Computed values

r2SCAN+D4 gives InGa2AlP4 [I-4] a V/N of 21.4 Å³/atom.

HSE06 gives MnGaSn [I4mm] a V/N of 20.1 Å³/atom.

r²SCAN predicts that MgPbSe2 [P-3m1] has a V/N of 25.1 Å³/atom.

MS2 gives KNaCdTe₂ [I4̄m2] a V/N of 33.4 Å³/atom.

r²SCAN predicts that Al3AsSb2 [Imm2] (at 4.5 GPa) has a V/N of 25.5 Å³/atom.

PET-OMat-S (machine-learned potential) predicts that MgSc₃Ru₂ [P4/mmm] has a V/N of 19.2 Å³/atom.

HSE12s gives LaMo2Ga2C [P4/mmm] a V/N of 17.1 Å³/atom.

LDA gives Ti₄As₅ [I4/m] a V/N of 17.4 Å³/atom.

PBEsol predicts that CsRb5Au2Br4 [C2/m] (-1.5% biaxial strain in the (001) plane) has a V/N of 40.8 Å³/atom.

r2SCAN+D3(BJ) predicts that Hf₂PtS₅Se [P3m1] has a V/N of 21.5 Å³/atom.

r2SCAN+D3(BJ) predicts that 2H-WS₂ has a V/N of 18.0 Å³/atom. Experimentally, it has a volume of 17.68 Å³/atom (diffraction).

r²SCAN gives ordered Ga₀.₇₅Al₀.₂₅N [R3m] (+0.8% uniaxial strain along [11-20]) a V/N of 11.2 Å³/atom.

MACE-MPA-0 (machine-learned potential) gives SnHfO₃ [R3m] (started as R3m) a V/N of 14.9 Å³/atom.

PBEsol gives Rb2NaGaI4 [P2/m] a V/N of 40.3 Å³/atom.

MACE-MPA-0 (machine-learned potential) gives In₂SiGeO₇ [Imma] a V/N of 10.4 Å³/atom.

LDA predicts that SiH [R3̄m] has a V/N of 14.7 Å³/atom. Experimentally, SiH (P-3m1) has a volume of 17.15 Å³/atom (diffraction).

PBEsol gives ordered Cd₀.₅Zn₀.₅Se₀.₂₅Te₀.₇₅ [Cm] a V/N of 29.4 Å³/atom.

SG4 predicts that CdMg4STe4 [Imm2] has a V/N of 31.1 Å³/atom.

HSE06 gives YBiO2S [P3m1] a V/N of 17.3 Å³/atom.

PET-MAD-S 1.6 (machine-learned potential) gives ordered Ta₀.₂₅Nb₀.₇₅Ga [Cm] a V/N of 16.5 Å³/atom.

N12 gives SnAgIn [P4/nmm] a V/N of 22.5 Å³/atom.

r2SCAN+D4 predicts that Sr₃MgIn₂ [P4/mmm] has a V/N of 34.2 Å³/atom.

PBEsol gives TiNiP [P6̄m2] a V/N of 12.8 Å³/atom.

PET-OMat-S+D3(BJ) (machine-learned potential) gives GaBNAs [Amm2] a V/N of 16.5 Å³/atom.